Computed values

cubic sodium copper bromide Na3CuBr4 (No. 215) by PW91 -> volume 32 Å3/atom
4H-SiC (No. 186), [0001] axis strained uniaxially by +1% by r2SCAN -> volume 10 Å3/atom [expt.: unstrained SiC (24-layer polytype, R3m): volume 10.37 Å³/atom (diffraction)]
monoclinic AgBO2 (No. 14) by HSE06 -> calculated min. direct gap 2.722 eV
tetragonal magnesium lanthanum oxide MgLa2O4 (No. 139), +0.8% (001) biaxial strain by PET-OMat-S+D3(BJ) (machine-learned potential) -> energy relative to the unstrained structure 1.243 meV/atom, mean in-plane normal stress in the tension-positive convention 1.811 GPa
orthorhombic indium aluminum nitride InAl2N3 (No. 36), (001) biaxial strain, ε∥ = +2%, ε⊥ = 0 by r2SCAN -> electron effective mass 0.26 m0
rhombohedral NiRu intermetallic (No. 166), +3.6% (0001) biaxial strain by PBE -> volume 13 Å3/atom
rhombohedral scandium gallium aluminum oxide Sc2GaAlO6 (No. 146) by PBE0 -> calculated min. direct gap 6.947 eV
InGaN2 (P3m1), on the lattice of InAlN2 by LDA -> VRH shear modulus G 71.76 GPa, VRH Young's modulus 191.6 GPa, C11 290.3 GPa, C12 141.2 GPa, C13 130.9 GPa